Simulation summary

Compound	Space group	System	Functional	Remark	Result	lab value
Cu2NiSn	P4/mmm	-4.5% uniaxial strain along [110], other dimensions held	GGA-PBEsol	-	DOS near E_F (about ±0.2 eV) 0.407 states/eV per atom; ⟨v_F⟩ 7.443 10⁵ m/s; strain energy per atom 24.83 meV/atom; uniaxial stress σ (positive in tension) -14.75 GPa	-
TiSe2	R-3m	-	HSEsol	-	theoretical band gap 0.00 eV	TiSe2 (1T, normal state (1x1x1), P-3m1): band gap = 0.08 eV (300 K, ARPES)
rhombohedral NaLiGeTeO6	R3	-	HSE	-	theoretical band gap 5.20 eV	-
Ti2Co3NiAl10	Amm2	+1.6% uniaxial strain along [010], other dimensions held	EAM (force field)	doubtful: it relaxed to a cell whose proportions differ from the given one's by over 8%	strain energy per atom 1.678 meV/atom; uniaxial stress σ (positive in tension) 2.138 GPa	-
AlBiO3	C2/m	-2% biaxial strain in the (001) plane	r²SCAN	-	lattice parameter a 9.470 Å; b-axis length 3.792 Å; length of lattice vector c 6.747 Å; mass density 7.908 g/cc; mean nearest-neighbour (NN) spacing 1.947 Å; shortest Al–neighbor distance in the first coordination shell 1.903 Å	unstrained AlBiO3 (perovskite, R3c): density = 8.201 g/cm³ (from unit-cell volume)
W2SSeTe2	P3m1	-	TASK	-	theoretical E_g (direct) 0.180 eV	-
Nb2PtCo3	R-3m	-	GGA-PBEsol	-	DOS near E_F (about ±0.2 eV) 1.488 states/eV per atom	-
Mn5Fe4Ni	P4/mmm	-	WC	-	E_f 0.10 eV per atom	-
tetragonal Zr5Te4	I4/m	(001)-plane biaxial strain: -3%	GGA-PBEsol	-	DOS near E_F (about ±0.2 eV) 0.559 states/eV per atom; strain energy per atom 20.53 meV/atom; average in-plane stress (σ_xx + σ_yy)/2 (tensile > 0) -4.520 GPa	-
trigonal Co2NiPd3	P3m1	-	MACE-MPA-0 (machine-learned potential)	-	C44 54.15 GPa; ν (Hill average) 0.327; speed of sound (longitudinal, polycrystalline) 4.983 km s⁻¹; transverse elastic wave velocity in the polycrystal 2.528 km s⁻¹; Debye temperature from elastic wave velocities 354.7 K	-
orthorhombic Ni2GeSi	Pmc21	-	WC	-	atomic volume 12.6 Å³ per atom	-
tetragonal FePd2Al3	P4/mmm	-	MACE-MPA-0 (machine-learned potential)	-	VRH shear modulus G 71.58 GPa; E_Hill 188.1 GPa; C11 236.3 GPa; C12 125.0 GPa; C13 142.9 GPa; C33 218.7 GPa	-
trigonal HgB2C8N8	P-3m1	at 1.5 GPa	HSE06+D3	-	theoretical band gap 6.31 eV	-
trigonal Sn2TiS2Se4	P-3m1	-	rev-vdW-DF2	-	E_f -0.65 eV per atom	-
tetragonal CuZn2GaTe4	I-42m	-	GGA-PBEsol	-	theoretical band gap 0.70 eV	-
tetragonal Sc2AuIn	P4/mmm	-	PET-MAD-S 1.6 (machine-learned potential)	-	E_f -0.68 eV per atom	-
tetragonal Ba6MgHg	I4/mmm	-	HSE03	-	DOS near E_F (about ±0.2 eV) 1.189 states/eV per atom; VRH shear modulus G 7.70 GPa; E_Hill 18.75 GPa; C11 21.10 GPa; C12 7.26 GPa; C13 6.86 GPa	-
monoclinic C12H12Se4	C2/m	at 4.5 GPa	rVV10	-	electron effective mass m* 0.77 m₀	-
trigonal Ga5AlP5As	P3m1	-	HSE	-	theoretical E_g (direct) 1.929 eV	-
rhombohedral Na2CrO4 (sodium chromate)	R-3	-	r²SCAN	-	static k value 5.9	-
MgCdZn4O6	P3	-	GGA-PBEsol	-	atomic volume 12.5 Å³ per atom	-
trigonal Ba2SrAl2SnO9	P-3m1	-	N12	-	atomic volume 12.1 Å³ per atom	-
rhombohedral Y2Fe17	R-3m	-	BEEF-vdW	-	theoretical band gap 0.00 eV	-
monoclinic Si2H2Cl4	P21/c	under uniaxial strain of +1.5% in the [001] direction, other dimensions fixed	HSE	-	theoretical E_g (direct) 5.808 eV	-
tetragonal HgF (mercurous fluoride)	I4/mmm	at 0.5 GPa	vdW-DF-cx	-	softest optical mode frequency at q = 0 (negative if unstable) 37.39 1/cm	-
orthorhombic CaSe2	Pnnm	-	r²SCAN	-	theoretical E_g (direct) 1.830 eV	-
CuMo8	I4/mmm	-	r²SCAN	-	theoretical band gap 0.00 eV	-
monoclinic Zn3Sn4GeO8	Pm	at 3 GPa	HSE	-	theoretical band gap 0.88 eV	-
AgGaSe2	P42/m	on the lattice of AuGaSe2	GGA-PBEsol	-	m_h* (harmonic average over directions) 0.642 m₀; median ħω of optical transitions 5.070 eV	-
tetragonal MgCdSn2Sb4	I-4	-	r²SCAN	-	E_f -0.15 eV per atom	-
monoclinic HfZrI4Cl2	C2	(001)-plane biaxial strain: +1%	r²SCAN	doubtful: the gap is so narrow that the bands may be crossed or inverted	theoretical band gap 0.03 eV	-
BaSrCrNbO6	F-43m	spins ferromagnetic	GAM	-	E_f -2.33 eV per atom	-